Calculations on bismuth incorporated on the cobalt sublattice (Bi(Co)) in Sn2Co (space group #140) (on 1 of 8 sublattice sites) with r2SCAN yield a substitutional energy of 3.0 eV.
Calculations on a ScLaP2(10-10) slab (space group #166) (thickness t = 11.5 Å) with HSE06 yield a work function Φ of 3.0 eV.
With LDA, we obtain for PdBaS2 (space group #63) (remark: doubtful: it includes the strain energy of another functional's geometry) a formation energy per atom of -1.4 eV atom⁻¹.
Calculations on S substituting for Se (next to 3 Ba and 3 La) in BaLa2Se3 (space group P-3m1) (1 in 12) with AM05 (remark: doubtful: it includes the strain energy of another functional's geometry) yield a substitutional energy of -0.2 eV.
Calculations on a nanosheet of ordered Sn0.6Ge0.4Se2 (space group #12) (1L) with HSE06+D3(BJ) yield a conduction band minimum below the vacuum level of 5.4 eV.
Calculations on a SnGa2In(100) slab (space group #129) (thickness t = 4.9 Å) with PBEsol (remark: doubtful) yield a DOS near E_F (about ±0.2 eV) of 0.547 states/eV per atom.
Calculations on boron incorporated on the aluminum sublattice (B(Al)) in B2 AlCo (6.25% B substitution) with HSE06 (remark: doubtful: the k-mesh, or the interpolation on it, may be too coarse) yield a DOS near E_F (about ±0.4 eV) of 0.267 states/eV per atom.
With SevenNet-0 (machine-learned potential), we obtain for a neutral hafnium antisite on the iron site (Hf(Fe)) (site 2 of 3) in NiFe5Hf6 (space group #71) (24 atoms per supercell, pure elements as reference) (remark: doubtful: it relaxed to a cell whose proportions differ from the given one's by over 8%) a ΔE_f of 2.0 eV.
Calculations on lanthanum incorporated on the barium sublattice (La(Ba)) (12-fold site) in Cu2Mg2Ba3Sb4 (space group #164) (on 1 of 12 sublattice sites) with optB86b-vdW+U yield a calculated energy gap between occupied and unoccupied states of 0.000 eV.
Calculations on carbon incorporated on the phosphorus sublattice (C(P)) (site 1 of 3) in In7N3P3As (space group #8) (on 1 of 6 sublattice sites) with PET-OMAD-S (machine-learned potential) yield a substitutional energy of 2.9 eV.
With optB86b-vdW, we obtain for magnesium incorporated on the yttrium sublattice (Mg(Y)) in YB6 (space group #221) (on 1 of 8 sublattice sites) a DOS near E_F (about ±0.4 eV) of 0.123 states/eV per atom.
With TM, we obtain for AlRu3IrTa3 (space group #107) a V/N of 15 A^3/atom.
With r2SCAN, we obtain for the (101) surface of PdSn4 (space group P4/nbm) (8.5 Å film) a DOS near E_F (about ±0.2 eV) of 0.335 states/eV per atom.
With r2SCAN, we obtain for the (100) surface of Ir3Pt (space group I4/mmm) (5.8 Å film) an avg. NN distance r_NN of 2.660 Å, a distance between the top and bottom atomic planes of the slab of 3.795 Å and a min. internuclear distance of 2.643 Å.
With LDA, we obtain for ordered BaAgCuSe1.5S0.5 (space group #8) a V/N of 22 A^3/atom.
Calculations on neutral interstitial oxygen (O(i)) in LaLiC2O6 (space group #15) (40 atoms per supercell, pure elements as reference) with PBEsol+D3(BJ) (remark: doubtful: it includes the strain energy of another functional's geometry) yield a ΔE_f of 1.3 eV.
With r2SCAN, we obtain for Ni5Fe3 (space group #160) a V/N of 11 A^3/atom.
Calculations on Al substituting for Ge in Ag2In2GeSe6 (space group Cc) (1 in 4) with HSE06 yield a calculated largest eigenvalue gap in the neighborhood of the Fermi level of 1.312 eV and a calculated energy gap between occupied and unoccupied states of 0.000 eV. As measured, undoped Ag2In2GeSe6 (Cc) has a band gap of 1.62 eV (100 K, optical absorption edge).
Calculations on zinc incorporated on the cobalt sublattice (Zn(Co)) in Cu7Co (space group #123) (on 1 of 4 sublattice sites) with PBEsol yield an a-axis length of 3.568 Å, a lattice constant c of 7.087 Å, a mean dopant–neighbour distance over the 12 closest atoms of 2.533 Å and a relative variation of the volume per atom of 0.611 %.
Calculations on a RuMoGe4(010) slab (space group #11) (thickness t = 5.2 Å) with PBEsol yield a work function Φ of 4.6 eV.
With r2SCAN, we obtain for LuCrO4 (space group I41/amd) a formation energy per atom of -2.8 eV atom⁻¹.
With PET-OMat-S (machine-learned potential), we obtain for Mg4Cu2AuGe (space group C2/m) a V/N of 17 A^3/atom.
With mBEEF, we obtain for double perovskite AlLiK2H6 a calculated largest eigenvalue gap in the neighborhood of the Fermi level of 3.094 eV and a calculated energy gap between occupied and unoccupied states of 3.094 eV.
With MACE-MPA-0 (machine-learned potential), we obtain for HfSbTe4 (space group #12) (remark: doubtful: it includes the strain energy of another functional's geometry) a formation energy per atom of -0.5 eV atom⁻¹.
Calculations on a neutral sulfur-site vacancy (V(S)) (site 2 of 2) in Hf3S4Te2 (space group #164) (36-atom host supercell) with r2SCAN yield a DOS near E_F (about ±0.4 eV) of 0.287 states/eV per atom.
With PET-OMat-S (machine-learned potential), we obtain for Te substituting for P in Sr2Pd4PSb3 (space group P-4m2) (1 in 4) a substitutional energy of -0.3 eV.
With PBEsol, we obtain for CuSr2 (space group #12) a DOS near E_F (about ±0.2 eV) of 0.752 states/eV per atom, a G_VRH of 10.23 GPa, a Young's modulus (Voigt–Reuss–Hill average) of 25.57 GPa, a Poisson's ratio (Voigt–Reuss–Hill average) of 0.250, an aggregate compressional wave velocity V_P of 2.896 km/s and a shear sound speed (polycrystalline) of 1.672 km/s.
Calculations on Au2GeSb (space group #59) with PBEsol yield a frequency of the lowest Γ-point optical mode (negative values denote imaginary frequencies) of 24.55 cm-1.
Calculations on an ordered Cd0.8Zn0.2S0.8Se0.2(010) slab (space group #44) (thickness t = 8.1 Å) with vdW-DF-C09 yield a calculated band gap E_g of 1.7 eV.
Calculations on a neutral calcium antisite on the tin site (Ca(Sn)) in SnCa4P (space group #123) (24 atoms per supercell, pure elements as reference) with r2SCAN yield a ΔE_f of 5.8 eV.
Calculations on an ordered Zr0.5Ti0.5C(11-20) slab (space group #166) (thickness t = 6.4 Å) with LDA yield a DOS near E_F (about ±0.2 eV) of 0.212 states/eV per atom.
Calculations on an IrLaSbO(100) slab (space group #129) (thickness t = 8.4 Å) with r²SCAN+D3(BJ)-ATM yield a surface energy σ of 1.2 J m-2.